First-principles data

## Ga4InAl2N7 (R3m)
DFT-r2SCAN results
enthalpy of formation: -0.44 eV/atom

## Pt5Cd (P4/mmm)
DFT-r2SCAN results
lowest q = 0 optical phonon frequency ν_opt (minus sign if imaginary): 44.29 1/cm

## Mg4BiAsN6 (No. 8)
B3LYP results
calculated bandgap energy: 2.83 eV

## VMoP2 (P-3m1)
DFT-HSE06 results
elastic-constant Debye temperature T_D: 693.2 K

## Co-Rh-Pt compound CoRh2Pt (No. 119), with the lattice vectors of RuRh2Pt
DFT-PBEsol results
magnetic moment: 0.61 μB per atom

## titanium orthosilicate (No. 30)
DFT-HSE06 results
cell volume per atom: 8.8 A^3/atom

## BaCdOSe (No. 186)
rMS-RPBEl results
orientationally averaged effective hole mass (harmonic average): 0.444 m₀

## lithium thioindate (No. 115)
DFT (LDA) results
elastic-constant Debye temperature T_D: 268.9 K

## CaAs2S3O (No. 8)
DFT-PBEsol results
electron band mass: 0.44 m₀

## iridium tin selenide (IrSnSe4) (No. 12), +1.6% (100) biaxial strain, out-of-plane dimension fixed
vdW-DF-cx results
DOS near E_F (about ±0.2 eV): 0.657 states/eV per atom
total energy per atom referenced to zero strain: 5.696 meV per atom
mean in-plane stress σ_∥ (positive = tensile): 2.324 GPa

## In5P2Sb3 (No. 119)
DFT-PBEsol results
bulk modulus B: 50 GPa

## half-Heusler TiPtGe (F-43m), +1.6% biaxial strain in the (001) plane, other dimensions held
RS-DDH results
calculated lowest direct band-gap energy E_dir: 2.068 eV

## NaVCl3 (P63/mmc)
DFT-r2SCAN results
remark: not the ground state
magnetic moment: 0.60 μB per atom

## Lu-Pd-Ag compound LuPd2Ag (No. 12)
DFT-PBEsol results
DOS near E_F (about ±0.4 eV): 0.388 states/eV per atom

## TiCuAl2 (P4/mmm)
DFT-r2SCAN results
enthalpy of formation: -0.42 eV/atom

## TaTi2SiC4 (P3m1), -0.8% uniaxial strain along [0001]
MACE-MPA-0 (machine-learned potential) results
lowest q = 0 optical phonon frequency ν_opt (minus sign if imaginary): 75.09 1/cm

## indium gallium phosphide (InGaP2) (No. 65), pressurized to 1.5 GPa
B1WC results
calculated bandgap energy: 1.88 eV
experimental value: Ga0.5In0.5P (alloy, F-43m) at ambient pressure: band gap 1.85 eV (direct)

## cesium phosphide (CsP3) (No. 140)
DFT-PBEsol results
remark: without LO-TO splitting
ω_max(Γ): 788 1/cm

## Hf2Se3S (P-3m1)
rVV10 results
bulk modulus B: 36 GPa

## Ba2TiPtO6 (Fm-3m), on the lattice of Ba2ZrPtO6
DFT-HSE06 results
calculated bandgap energy: 2.20 eV

## strontium platinum silicide (SrPt3Si2) (No. 191)
DFT-HSE06 results
remark: doubtful
DOS near E_F (about ±0.2 eV): 0.409 states/eV per atom

## YGaCO (R-3m), -4.5% uniaxial strain along [1-100]
DFT-HSE06 results
calculated lowest direct band-gap energy E_dir: 2.331 eV

## Ru3Zn (P-6m2), +2% biaxial strain in the (10-10) plane
PET-OMat-S (machine-learned potential) results
lowest q = 0 optical phonon frequency ν_opt (minus sign if imaginary): 78.76 1/cm

## NbPd2 (Immm)
HSE03 results
calculated bandgap energy: 0.00 eV

## Al4PAs2Sb (No. 121), +3% [100] uniaxial strain, lateral dimensions fixed
GFN1-xTB (tight binding) results
remark: without LO-TO splitting
ω_max(Γ): 390 1/cm

## SiPtO4 (P2/m)
DFT-PBEsol results
cell volume per atom: 9.3 A^3/atom

## indium gallium aluminum phosphide (InGaAlP3) (No. 20)
DFT-r2SCAN results
mass per unit volume: 3.825 g/cm^3
mean nearest-neighbour (NN) spacing: 2.398 Å
a-axis length: 5.629 Å
lattice constant b: 16.74 Å
unit-cell edge length c: 5.610 Å
⟨d⟩ from the P site to its 4 NNs: 2.430 Å

## Sr-Mg compound SrMg5 (No. 191)
DFT (LDA) results
bulk modulus B: 37 GPa

## TaS2 (R-3m), -0.8% biaxial strain in the (0001) plane
r²SCAN+rVV10 results
cell volume per atom: 19.6 A^3/atom
experimental value: unstrained TaS2 (Fmm2): volume 35.06 Å³/atom (diffraction)

## lanthanum tantalum germanide (LaTaGe) (No. 129)
DFT-r2SCAN results
enthalpy of formation: -0.58 eV/atom

## AlBN2 (P-4m2), +1.5% biaxial strain in the (110) plane
WC results
calculated lowest direct band-gap energy E_dir: 2.976 eV

## Cd2Zn2SeS3 (No. 5), with the lattice vectors of Mg2Zn2SeS3
DFT-PBEsol results
remark: without LO-TO splitting
ω_max(Γ): 335 1/cm